[DFT (LDA)] chalcopyrite BeGeN2: c33 = 354.9 GPa, c44 = 200.0 GPa, Poisson's ratio (Voigt–Reuss–Hill average) = 0.219, polycrystalline longitudinal sound velocity = 9.072 km s⁻¹, shear sound speed (polycrystalline) = 5.444 km s⁻¹, θ_D^el = 858.0 K
[DFT (PBEsol)] N4 W1 Zn3 in I-42m, tetragonal: c33 = 217.3 GPa, c44 = 81.54 GPa, Poisson's ratio (Voigt–Reuss–Hill average) = 0.326, polycrystalline longitudinal sound velocity = 5.723 km s⁻¹, shear sound speed (polycrystalline) = 2.910 km s⁻¹, θ_D^el = 424.2 K
[DFT (PBEsol)] B4 Sc1 Ti1 in P6/mmm, hexagonal, 1 + 1 superlattice: c33 = 424.4 GPa, c44 = 235.5 GPa, direction-averaged ω_p = 5.284 eV, Drude ħω_p (ab-plane component) = 5.392 eV, Drude plasma frequency for light polarized along c = 5.060 eV, ρ_0λ averaged over transport directions = 11.11 10⁻¹⁶ Ω m²
[DFT (PBEsol)] Ag1 Al4 Ni2 Ru1 in P4/mmm, tetragonal: c33 = 189.4 GPa, c44 = 99.93 GPa, Poisson's ratio (Voigt–Reuss–Hill average) = 0.355, polycrystalline longitudinal sound velocity = 5.855 km s⁻¹, shear sound speed (polycrystalline) = 2.777 km s⁻¹, θ_D^el = 394.7 K
[DFT (PBEsol)] hR24-WB3 in R-3m, rhombohedral: c33 = 476.4 GPa, c44 = 279.1 GPa, Poisson's ratio (Voigt–Reuss–Hill average) = 0.176, polycrystalline longitudinal sound velocity = 7.986 km s⁻¹, shear sound speed (polycrystalline) = 5.007 km s⁻¹, θ_D^el = 787.2 K
[DFT (PBEsol)] Al2 Cd3 La1 in P6/mmm, hexagonal: c33 = 124.6 GPa, c44 = 33.26 GPa, direction-averaged ω_p = 4.702 eV, Drude ħω_p (ab-plane component) = 4.668 eV, Drude plasma frequency for light polarized along c = 4.768 eV, ρ_0λ averaged over transport directions = 14.10 10⁻¹⁶ Ω m²
[DFT (PBEsol)] Ag1 As1 Ba2 in R-3m, rhombohedral: c33 = 25.22 GPa, c44 = 16.50 GPa, Poisson's ratio (Voigt–Reuss–Hill average) = 0.280, polycrystalline longitudinal sound velocity = 2.770 km s⁻¹, shear sound speed (polycrystalline) = 1.531 km s⁻¹, θ_D^el = 151.2 K
[DFT (PBEsol)] Rh5Sn in R32: c33 = 407.8 GPa, c44 = 57.32 GPa, direction-averaged ω_p = 3.181 eV, Drude ħω_p (ab-plane component) = 3.138 eV, Drude plasma frequency for light polarized along c = 3.267 eV, ρ_0λ averaged over transport directions = 11.12 10⁻¹⁶ Ω m²
[DFT (r2SCAN)] α-quartz SiO2 in P3221, at 1.5 GPa: c33 = 120.3 GPa, c44 = 60.63 GPa, Poisson's ratio (Voigt–Reuss–Hill average) = 0.136, polycrystalline longitudinal sound velocity = 6.197 km s⁻¹, shear sound speed (polycrystalline) = 4.023 km s⁻¹, θ_D^el = 570.5 K; vs expt.: SiO2 (P3121) at ambient pressure: Poisson's ratio = 0.079 (295 K, Voigt-Reuss-Hill average of measured elastic constants), transverse speed of sound = 4.09 km/s (295 K, Voigt-Reuss-Hill average of measured elastic constants); SiO2 (quartz, P3121) at ambient pressure: C33 = 105.8 GPa, longitudinal speed of sound = 5970 m/s (mean over crystal orientations); SiO2 (α, P3121) at ambient pressure: Debye temperature = 572 K (calorimetric, from low-temperature specific heat); SiO2 (α-quartz, P3121) at ambient pressure: C44 = 57.94 GPa (single crystal, 298 K)
[DFT (LDA)] Al2 As1 Ga2 Sb3 in P3m1, trigonal: c33 = 128.9 GPa, c44 = 27.09 GPa, Poisson's ratio (Voigt–Reuss–Hill average) = 0.262, empirical-model Hv = 5.014 GPa, polycrystalline longitudinal sound velocity = 4.572 km s⁻¹, shear sound speed (polycrystalline) = 2.596 km s⁻¹
[DFT (r2SCAN)] H4 Te1 Y2 in R-3m, rhombohedral: c33 = 172.1 GPa, c44 = 45.80 GPa, Poisson's ratio (Voigt–Reuss–Hill average) = 0.208, polycrystalline longitudinal sound velocity = 5.369 km s⁻¹, shear sound speed (polycrystalline) = 3.261 km s⁻¹, θ_D^el = 446.8 K
[DFT (PBEsol)] Al1 B3 P4 in R3m, rhombohedral: c33 = 325.9 GPa, c44 = 53.96 GPa, Poisson's ratio (Voigt–Reuss–Hill average) = 0.250, empirical-model Hv = 11.29 GPa, polycrystalline longitudinal sound velocity = 8.902 km s⁻¹, shear sound speed (polycrystalline) = 5.139 km s⁻¹
[DFT (PBEsol)] ordered Mg0.4Zn0.6O in R3m, rhombohedral: c33 = 218.9 GPa, c44 = 36.88 GPa, Poisson's ratio (Voigt–Reuss–Hill average) = 0.357, polycrystalline longitudinal sound velocity = 6.468 km s⁻¹, shear sound speed (polycrystalline) = 3.052 km s⁻¹, θ_D^el = 448.7 K
[hybrid DFT (HSE06)] Co1 La1 Sn5 in P4/mmm, tetragonal: c33 = 137.0 GPa, c44 = 26.30 GPa, Poisson's ratio (Voigt–Reuss–Hill average) = 0.292, polycrystalline longitudinal sound velocity = 3.903 km s⁻¹, shear sound speed (polycrystalline) = 2.116 km s⁻¹, θ_D^el = 244.7 K
[DFT (PBEsol)] NaLi2KI4 in I-42m: c33 = 15.36 GPa, c44 = 0.40 GPa, Poisson's ratio (Voigt–Reuss–Hill average) = 0.458
[DFT (PBEsol)] Au3 Ge1 Sr2 in R-3m, rhombohedral: c33 = 109.5 GPa, c44 = 25.93 GPa, Poisson's ratio (Voigt–Reuss–Hill average) = 0.339, polycrystalline longitudinal sound velocity = 3.254 km s⁻¹, shear sound speed (polycrystalline) = 1.606 km s⁻¹, θ_D^el = 191.8 K